At the r²SCAN+rVV10 level, Mg2HgTe3 (Imm2) shows a formation energy of -0.73 eV/atom.
According to r²SCAN+rVV10, wollastonite-type CaGeO3 has a formation energy of -2.56 eV/atom. Experimentally, it has a formation enthalpy of -1280 kJ/mol (298 K, thermochemical tables).
At the r2SCAN level, Th3SnN (Pm-3m) shows a formation energy of -0.90 eV/atom.
According to r2SCAN, LiSr2CuH6 (Pm-3m) has a formation energy of -0.49 eV/atom.
At the optB88-vdW level, RbNaSn2P2 (P-6m2) shows a formation energy of -0.35 eV/atom.
At the r2SCAN level, Cd5(BO3)3F (Cm) shows a formation energy of -1.97 eV/atom.
At the r2SCAN level, La3Po4 (I-43d) shows a formation energy of -1.53 eV/atom.
According to r2SCAN, K2S3 (Cmc21) has a formation energy of -0.95 eV/atom. When it is measured, the formation enthalpy is -474 kJ/mol (orthorhombic).
At the r²SCAN+D4 level, La2BiO3Br3 (P2_1/m) shows a formation energy of -2.65 eV/atom.
At the r²SCAN+rVV10 level, Ba2CrSe2Br2 (I4/mmm) shows a formation energy of -1.93 eV/atom.
According to rev-vdW-DF2, In(NO2)Cl2 (Imm2) has a formation energy of -0.81 eV/atom.
According to r2SCAN, NaZrS2 (P-3m1) has a formation energy of -1.72 eV/atom.
According to r²SCAN+D4, α-UO3 (P-3m1) has a formation energy of -3.20 eV/atom. Measurements on UO3 (phase not stated) find a formation enthalpy of -294 kcal/mol (298 K).
According to r2SCAN, TaNbSn (Pnma) has a formation energy of -0.10 eV/atom.
According to optB86b-vdW, YSBr (Pmmn) has a formation energy of -2.10 eV/atom.
According to r2SCAN, LiScPd2 (Fm-3m) has a formation energy of -0.72 eV/atom.
At the PBE level, USi3 (Pm-3m) shows a formation energy of -0.38 eV/atom. Experiment gives it a formation enthalpy of -31.6 kcal/mol, or -0.343 eV/atom (298 K).
According to rev-vdW-DF2, vacancy-ordered double perovskite Rb2TeCl6 (Fm-3m) has a formation energy of -1.46 eV/atom. Measurements on it find a formation enthalpy of -1237 kJ/mol (single crystal, 298 K).
According to r²SCAN+rVV10, BaCu5AgP2 (P4/mmm) has a formation energy of -0.36 eV/atom.
According to r2SCAN, Li4MoO5 (P-1) has a formation energy of -2.29 eV/atom.
According to r2SCAN, antiperovskite Ho3InN has a formation energy of -1.20 eV/atom.
At the r²SCAN+rVV10 level, TlMo3Te3 (P6_3/m) shows a formation energy of -0.34 eV/atom.
At the r²SCAN+D4 level, BiSBr (P3m1) shows a formation energy of -0.61 eV/atom. Measurements on BiSBr (Pnma) find a formation enthalpy of -168 kJ/mol (give or take 0.02, at 298 K, from decomposition pressures).
According to r2SCAN, CaMn2N2 (P-3m1) has a formation energy of -0.74 eV/atom.